Simulation summary

[CHGNet 0.3.0 (machine-learned potential)] BaZnVO4 [I4mm]: volume per atom = 15.0 A^3/atom
[rVV10] Bi4SeTe5 [Cm]: theoretical density = 7.436 g cm⁻³, ⟨d_NN⟩ = 2.981 angstrom, a-axis lattice constant = 15.92 angstrom, b-axis length = 4.370 angstrom, unit-cell edge length c = 9.995 angstrom, β angle of the conventional unit cell = 94.05 °
[DFT (r2SCAN)] B33 ZrNi [Cmcm]: near-Fermi-level density of states (DOS, window half-width ≈ 0.2 eV) = 0.563 states/eV per atom, average Fermi velocity = 3.549 10⁵ m/s, melting point = 1529 K; vs measured: melting point 1533 K (quoted from the Ni-Zr phase diagram)
[PET-OMAD-S (machine-learned potential)] Rh-Cu compound RhCu3 [Cmmm], under biaxial strain of -1.5% in the (001) plane: lowest zone-center optical phonon frequency (negative if imaginary) = 93.42 1/cm